We ran PET-OMat-S (machine-learned potential) on ReTe4Ti in P-6m2 (remark: doubtful: it includes the strain energy of another functional's geometry) and found that its energy of formation is -0.22 eV/atom.

When Mg3HfSn2O9 in P4/mmm is calculated with PBEsol, the energy of formation is -1.96 eV/atom.

When LiNbO3-type MgO3Ti in R3c is calculated with PBEsol, the energy of formation is -3.02 eV/atom. Experiment gives MgO3Ti (R-3) a formation enthalpy of -1570 kJ/mol (298 K, Kubaschewski's thermochemical tables).

We ran PET-MAD-S 1.6+D3(BJ) (machine-learned potential) on Sr2InNbN4 in C2/m and found that its energy of formation is -0.90 eV/atom.

We ran PBE+U on KLaNiO3 in C2/m and found that its energy of formation is -2.27 eV/atom.

When Al2Ge4O11 in P-1 is calculated with PBEsol+D3(BJ) (remark: doubtful: it includes the strain energy of another functional's geometry), the energy of formation is -2.03 eV/atom.

We ran PBE on CeCuZn in Imm2 and found that its energy of formation is -0.22 eV/atom.

We ran r²SCAN on HNiTa in Amm2 (remark: doubtful: it includes the strain energy of another functional's geometry) and found that its energy of formation is -0.01 eV/atom.

We ran PBE on AgBr2Mn in R3m (remark: doubtful: it includes the strain energy of another functional's geometry) and found that its energy of formation is -0.14 eV/atom.

When O8SiTiZr2 in I-4m2 is calculated with SevenNet-l3i5 (machine-learned potential), the energy of formation is -3.10 eV/atom.

When Ba3F2In2O5 in I4/mmm is calculated with LAK, the energy of formation is -2.89 eV/atom.

We ran MACE-MPA-0 (machine-learned potential) on AgAuPb2 in Fm-3m and found that its energy of formation is 0.04 eV/atom.

We ran PBE on Mn4Ni5Pt in P4/mmm and found that its energy of formation is -0.06 eV/atom.

When Fe4LaLu in F-43m is calculated with PET-OMat-S (machine-learned potential), the energy of formation is -0.01 eV/atom.

We ran SevenNet-l3i5 (machine-learned potential) on Nb2S5 in C2/m and found that its energy of formation is -0.63 eV/atom.

We ran revTPSS on ordered Ga0.5Al1.5O3 in R-3 (R-3 ordering, 50% unlike pairs) (remark: doubtful: it includes the strain energy of another functional's geometry) and found that its energy of formation is -2.79 eV/atom.

We ran PET-OMAD-S (machine-learned potential) on Cd6S3Se2Te in P31m and found that its energy of formation is -0.55 eV/atom.

We ran PBE on Fe2In5Zr4 in P2/m and found that its energy of formation is -0.29 eV/atom.

We ran PBE on ordered Hf1.5Zr1.5Al3C5 in P-3m1 (remark: doubtful: it includes the strain energy of another functional's geometry) and found that its energy of formation is -0.62 eV/atom.

We ran PBEsol on SnSi3O8 in Immm (remark: doubtful: it includes the strain energy of another functional's geometry) and found that its energy of formation is -2.37 eV/atom.

When ordered PbZr0.5Ti0.5O3 in P4/mmm is calculated with SCAN (remark: doubtful: it includes the strain energy of another functional's geometry), the energy of formation is -2.61 eV/atom.

When BiCuSe2 in R3m is calculated with PBEsol, the energy of formation is -0.08 eV/atom. In the lab, BiCuSe2 (phase not stated) shows a formation enthalpy of -105.9 kJ/mol (298 K, EMF).

We ran LDA on MnMoOsZr in I-4m2 (remark: doubtful: it includes the strain energy of another functional's geometry) and found that its energy of formation is 0.04 eV/atom.

When ordered Ba0.5Sr0.5Hf0.5Ti0.5O3 in F-43m is calculated with PBE, the energy of formation is -3.24 eV/atom.